Calculations on AlTiZn (P-6m2) with HSEsol yield a computed E_g of 0.0 eV.

Calculations on AuNiSn₂ (P-3m1) with PBEsol yield a density of states N(E) averaged over approximately E_F ± 0.2 eV of 0.441 states/eV per atom, a mean Fermi velocity ⟨v_F⟩ of 7.489 10⁵ m/s, a direction-averaged Drude plasma frequency of 6.374 eV, an intraband plasma frequency ω_p (E ∥ ab) of 6.974 eV, a Drude ħω_p (c-axis component) of 4.960 eV and a ρ_0λ averaged over transport directions of 10.29 10⁻¹⁶ Ω m².

Calculations on CaY₃ (Pmm2) with PBEsol yield a formation energy from the elements of 0.1 eV per atom.

Calculations on scandium orthovanadate (ScVO₄) (P2/c) with HSEsol yield a computed lowest direct bandgap of 3.474 eV. Experimentally, ScVO4 (I41/amd) has an optical gap of 3.49 eV (77 K, lowest band of the luminescence excitation spectrum).